Calculated properties

When a Fe atom occupying a Cu lattice site in Ru3CuAl6 in C2 (substitution level 1/4) is calculated with DFT (r2SCAN), the cell length a is 4.333 Å, the lattice parameter b is 14.34 Å, the c-axis lattice parameter is 4.335 Å, the average nearest-neighbor distance at the 14-coordinate dopant site is 2.744 Å and the change in cell volume per atom is -0.650 %.

When the (100) facet of Rb2PBr5 in I4mm (slab thickness = 15.4 Å) is calculated with DFT (r2SCAN), the EA is 3.3 eV.

We ran SCAN+rVV10 on the (110) surface of In3Se4 in C2/m (7.6 Å film) (remark: doubtful) and found that its vacuum work function is 4.5 eV.

We ran DFT (r2SCAN) on the (001) surface of Co2PdNi2 in I4/mmm (8.8 Å film) and found that its net spin moment is 1.2 μB per atom.

When the (10-10) facet of MgYPd in P-62m (slab thickness = 6.4 Å) is calculated with r2SCAN+D3(BJ)-ATM, the surface energy per unit area is 1.4 J m⁻².

We ran DFT (r2SCAN) on Si substituting for P (3-fold site) in In3B2P2As3 in Cm (1 in 6) and found that its D(E) averaged from about 0.4 eV below to about 0.4 eV above EF is 0.121 states/eV per atom.

We ran DFT (r2SCAN) on an As atom occupying a Se lattice site (site 1 of 2) in cadmium selenide in Pmmn (substitution level 1/12) and found that its cell length a is 4.361 Å, its lattice parameter b is 13.48 Å, its c-axis lattice parameter is 6.395 Å, its average nearest-neighbor distance at the 4-coordinate dopant site is 2.582 Å and its change in cell volume per atom is -0.208 %.

When Ca4MgTe3S2 in Imm2 is calculated with mBEEF (remark: doubtful: the cell and its end members may not have kept one structure), the mixing enthalpy with respect to Immm Ca4MgS5 and Immm Ca4MgTe5 is 56.67 meV per atom.

When a Ta atom occupying a Ti lattice site in LiNbO3-type magnesium titanate (substitution level 1/8) is calculated with HLE17, the M_tot per cell is 1 μ_B and the highest spin magnetic moment among all atomic sites is 0.239 μ_B.

We ran DFT-PBEsol on a neutral H interstitial defect in BaMnPF in P4/nmm (32 atoms/cell) and found that its maximum host-atom displacement Δr_max is 0.116 Å.

When V3W2Mo3 in Immm is calculated with hybrid DFT (HSE06), the theoretical bandgap energy is 0.0 eV.

We ran MS-B86bl on vanadyl molybdate in P4/n and found that its D(E) averaged from about 0.4 eV below to about 0.4 eV above EF is 0.089 states/eV per atom, its degree of spin polarisation around EF is 43.53 % and its highest spin magnetic moment among all atomic sites is 0.902 μ_B. Measurements on VMoO5 (P4/n) find an ordered moment of 0.41 μB (for V, 2 K, neutron powder diffraction).

When Y3Au3Ag3In2Ga in Imm2 is calculated with DFT-PBEsol, the cell volume per atom is 20 Å^3/atom.

We ran DFT (r2SCAN) on a neutral O vacancy defect (site 4 of 8) in ordered Mg0.625Zn0.375O in Pm (32 atoms/cell) and found that its average outward displacement of the defect's nearest neighbors is -0.031 Å and its maximum host-atom displacement Δr_max is 0.257 Å.

We ran DFT (r2SCAN) on neutral antisite Ag on the In sublattice in Ag4InBi in F-43m (24 atoms/cell) and found that its average outward displacement of the defect's nearest neighbors is -0.029 Å and its maximum host-atom displacement Δr_max is 0.054 Å.

When Pt8Al in I4/mmm is calculated with DFT-PBEsol, the formation energy is -0.3 eV per atom.

We ran hybrid DFT (HSE06) on neutral antisite Mo on the Al sublattice (next to 4 Al, 2 Mo, 2 Nb and 4 Ni) in NbMoNi2Al4 in P-4m2 (32 atoms/cell) and found that its D(E) averaged from about 0.4 eV below to about 0.4 eV above EF is 0.606 states/eV per atom.

We ran PBE0-1/3 on a neutral Cd vacancy defect (next to 2 Se and 2 Te) in Cd6SSe2Te3 in C222 (24 atoms/cell) and found that its theoretical largest eigenvalue gap in the neighborhood of the Fermi level is 2.597 eV and its theoretical gap between the highest occupied and lowest unoccupied levels is 2.597 eV.

We ran HISS on the (10-11) facet of BaCaBiBr in R-3m (slab thickness = 13.5 Å) and found that its theoretical lowest direct band-gap energy E_dir is 2.337 eV.

We ran mTASK on the (11-20) facet of silver aluminum selenide in P3m1 (slab thickness = 5.6 Å) (remark: doubtful: the cells may differ in a second way, such as a distortion that only some of them made, so their differences needn't come from the stated change) and found that its theoretical bandgap energy is 3.0 eV. When bulk AgAlSe2 (I-42d) is measured, the band gap is 2.55 eV.

We ran DFT (r2SCAN) on Cd2Zn6S5Se3 in P3m1 and found that its cell length a is 3.950 Å and its c-axis lattice parameter is 26.17 Å.

We ran WC on a thin (10-11)-oriented layer of Pt2B (~10 Å thick, outermost Pt replaced by Pd) and found that its D(E) averaged from about 0.2 eV below to about 0.2 eV above EF is 0.337 states/eV per atom.

We ran DFT-PBEsol on Mn2GaGe in I4mm and found that its formation energy is -0.2 eV per atom.

When LaPtSbO6 in P312 is calculated with MACE-MPA-0+D3(BJ) (machine-learned potential), the minimum optical phonon frequency ω_min at the Γ point (imaginary modes negative) is 110.3 1/cm.